Calculations on the (001) facet of SrAg₂GeS₄ (space group I222, no. 23) (3.8 Å film) with HISS+SOC yield an ionisation energy of 6.52 eV.
Calculations on the (110) facet of TaMnFeSn (space group F4̄3m, no. 216) (12.9 Å film) with DFT (PBEsol) yield a total magnetic moment per atom of 0.33 μB/atom.
Experimentally, undoped GeSe2 (P21/c) has a band gap of 2.74 eV (at an unstated temperature). Calculations on a substitutional W impurity at the Ge site in GeSe₂ (space group I4̄2d, no. 122) (1 in 10) with r²SCAN+D3(BJ) (remark: doubtful) yield a calculated maximum gap around the Fermi energy of 0.796 eV.
Calculations on SrSnF6 (space group P312) with hybrid DFT (HSE06) yield a calculated maximum gap around the Fermi energy of 8.048 eV and a calculated energy of the lowest unoccupied state relative to the highest occupied state of 8.048 eV.
With PET-OMat-S (machine-learned potential), we obtain for a neutral Al-on-Ir antisite in IrCuAl₆ (space group P4/mmm, no. 123) (32-atom cell, from the pure elements) an energy of formation of 2.14 eV.
Calculations on a substitutional In impurity at the Cd site (site 2 of 2) in Cd₂ZnSe₃ (space group P3m1, no. 156) (1 in 8) with r²SCAN+D3(BJ)-ATM yield a substitutional energy of 1.01 eV.
With DFT (PBEsol), we obtain for a neutral vacancy on the Ga sublattice (12-fold site) in ErCoGa₅ (space group P4/mmm, no. 123) (28-atom cell) (remark: doubtful) an electronic DOS in a window of about ±0.4 eV centered on the Fermi energy of 1.093 states/eV per atom and a total spin moment ms of the cell of 10.22 μB.
Calculations on a substitutional S impurity at the O site (site 2 of 3) in alpha-BaZrP₂O₈ (space group C2/m, no. 12) (1 in 32) with SevenNet-l3i5+D3(BJ) (machine-learned potential) yield a substitutional energy of 2.65 eV.
Calculations on Pt₃Al (space group Pm3̄m, no. 221) with DFT (LDA) yield an electronic DOS in a window of about ±0.4 eV centered on the Fermi energy of 0.607 states/eV per atom.
With hybrid DFT (HSE06), we obtain for the (001) facet of ScBiO₃ (space group P2₁/c, no. 14) (11.3 Å film) a surface energy per unit area of 0.38 J/m².
Calculations on SrCa₃Ge₂ (space group Pmc2₁, no. 26) with PET-OMat-S (machine-learned potential) yield a bulk modulus of 33 GPa.
Calculations on TiAuAl (space group P6₃/mmc, no. 194) with DFT (r2SCAN) yield an electronic DOS in a window of about ±0.2 eV centered on the Fermi energy of 0.863 states/eV per atom.
With N12, we obtain for the (100) facet of Cd₂HgS₃ (space group Cmc2₁, no. 36) (18.6 Å film) an electron affinity of 4.45 eV.
Calculations on a substitutional Sr impurity at the K site in KHgC₂N₂I (space group Cmcm, no. 63) (1 in 6) with N12 (remark: doubtful: it includes the strain energy of another functional's geometry) yield a substitutional energy of -0.24 eV.
With DFT (PBEsol), we obtain for the (001) facet of YbNi₄P₂ (space group P4₂/mnm, no. 136) (7.1 Å film) an electronic DOS in a window of about ±0.2 eV centered on the Fermi energy of 1.290 states/eV per atom.
Calculations on a (110) film of La3AuZn2 (about 8 Å thick) with hybrid DFT (HSE06) yield a calculated electronic band gap of 0.00 eV.
With DFT (r2SCAN), we obtain for a neutral vacancy on the La sublattice in SrLaTi₂O₆ (space group I4̄2m, no. 121) (40-atom cell) (remark: doubtful: the average over energy may be far from the value at the Fermi level itself, and can even change the other way) an electronic DOS in a window of about ±0.4 eV centered on the Fermi energy of 0.180 states/eV per atom.
Calculations on Ta₂Co₃Au₂ (space group R3̄m, no. 166) with DFT (r2SCAN) yield a cell length a of 4.225 angstrom and a lattice parameter c of 20.07 angstrom.
With DFT (r2SCAN), we obtain for a substitutional Bi impurity at the Si site in tetragonal SiS₂ (space group I4̄2d, no. 122) (1 in 16) a cell length a of 5.612 angstrom, a lattice parameter c of 8.770 angstrom, a mean dopant–neighbour distance over the 4 closest atoms of 2.586 angstrom and a per-atom volume change ΔV/V0 of 2.980 %.
With PBEsol+DMFT, we obtain for Co₃PdNi₃ (space group R3, no. 146) a max. long-lived d moment (PM state) of 1.259 μB and a largest unscreened (instantaneous) d-shell local moment of 1.759 μB.
Calculations on Nb₃WC₄ (space group Fmm2, no. 42) with DFT (r2SCAN) yield an electronic DOS in a window of about ±0.4 eV centered on the Fermi energy of 0.562 states/eV per atom and a mixing enthalpy with respect to P6̄m2 WC and P6̄m2 NbC of 11.35 meV atom⁻¹.
With DFT (PBEsol), we obtain for the (001) surface of Rb2MoO2S2 (space group C2/c) (8.4 Å film) an ionisation energy of 5.73 eV.
With DFT (PBEsol), we obtain for a neutral Ag-on-Cu antisite in Ag₂Cu (space group P4/mmm, no. 123) (24-atom cell) an electronic DOS in a window of about ±0.4 eV centered on the Fermi energy of 0.271 states/eV per atom.
With DFT (PBEsol), we obtain for a substitutional Al impurity at the Zn site (next to 9 Ni and 3 Zn) in Ni₃Zn₄ (space group P6₃/m, no. 176) (1 in 16) an electronic DOS in a window of about ±0.4 eV centered on the Fermi energy of 0.509 states/eV per atom.
With DFT (r2SCAN), we obtain for the (001) facet of TiVGe (space group Pnma, no. 62) (16.0 Å film) an average distance from each atom to its closest neighbor of 2.533 angstrom, a height difference between the highest and lowest nuclei in the film of 14.44 angstrom and a min. internuclear distance of 2.486 angstrom.
With DFT (LDA), we obtain for the (001) facet of BaCuSn₂ (space group Cmcm, no. 63) (6.9 Å film) an electronic DOS in a window of about ±0.2 eV centered on the Fermi energy of 0.816 states/eV per atom.
With PET-OMAD-S (machine-learned potential), we obtain for Sn substituting for Ga in Sc3GaO (space group P63/mmc) (1 in 6) a substitutional energy of -0.41 eV.
Calculations on Mo₃Co (space group Pm3̄n, no. 223) with DFT (LDA) yield an electronic DOS in a window of about ±0.4 eV centered on the Fermi energy of 1.254 states/eV per atom, a spin polarization P close to the Fermi level of -9.79 % and a maximum local spin moment of 0.729 μB.
Calculations on a substitutional Sr impurity at the Ca site in CaAgAsO₄ (space group I4̄, no. 82) (1 in 4) with MACE-MPA-0 (machine-learned potential) yield a substitutional energy of 0.21 eV.
Calculations on a substitutional Co impurity at the Ni site in IrRhNi₂Al₄ (space group P4/mmm, no. 123) (1 in 8) with DFT (r2SCAN) yield a substitutional energy of 0.33 eV.
With rVV10, we obtain for a 2D form of Mo₂ReS₅Te (space group Cm, no. 8) (2 layers) (remark: doubtful) an E_vac − EF of 4.81 eV.
Calculations on a neutral vacancy on the La sublattice (13-fold site) in La₄Ni₃Sb₈ (space group P4̄m2, no. 115) (30-atom cell) with PBEsol+DMFT yield a max. long-lived d moment (PM state) of 0.062 μB and a largest unscreened (instantaneous) d-shell local moment of 0.976 μB.